DFT results

HSE06 gives Sr₂SiS₄ [P2₁/m, No. 11] a theoretical least direct gap of 4.17 eV. Experimentally, it has a band gap of 4.35 eV (monoclinic P21/m, powder, diffuse reflectance).

HSE06 predicts that BrOF₈P [Pna2₁, No. 33] has a theoretical least direct gap of 5.78 eV.

HSE06 predicts that SbSe₂ [C2/m, No. 12] has a theoretical least direct gap of 1.05 eV and a theoretical band gap with spin-orbit coupling of 0.96 eV.

HSE06 predicts that Li₃ScB₂O₆ [P2₁/c, No. 14] has a theoretical least direct gap of 6.75 eV.

HSE06 gives CaLi₂I₄ [C2/m, No. 12] a theoretical least direct gap of 5.11 eV.

r²SCANh predicts that Ba4Sn3O10 [Cmce] has a theoretical least direct gap of 4.66 eV, a density of 6.413 g/cm³ and an energy above competing phases of 84 meV/atom.

HSE06 predicts that AuAsO₄ [C2/c, No. 15] has a theoretical least direct gap of 3.79 eV.

HSE06 predicts that delafossite CuGaO2 [R-3m] has a theoretical least direct gap of 3.82 eV. Experiment gives CuGaO2 (Pna21) a band gap of 1.47 eV (powder, diffuse reflectance absorption edge).

HSE06 predicts that Li2(NH3)8Te2 [P-1] has a theoretical least direct gap of 2.48 eV and a theoretical band gap with spin-orbit coupling of 2.20 eV.

HSE06 predicts that Cu(C4H4N2)(NO3)2·2H2O [C2/c] has a theoretical least direct gap of 4.10 eV.

HSE06 gives PaNa₃F₈ [I4/mmm, No. 139] a theoretical least direct gap of 6.66 eV.

HSE06 predicts that LaKO₂ [R-3m, No. 166] has a theoretical least direct gap of 5.24 eV, a density of 4.69 g/cm³ and an energy above competing phases of -101 meV/atom. As measured, it has a density of 4.72 g/cm³ (α-NaFeO2 type, X-ray density).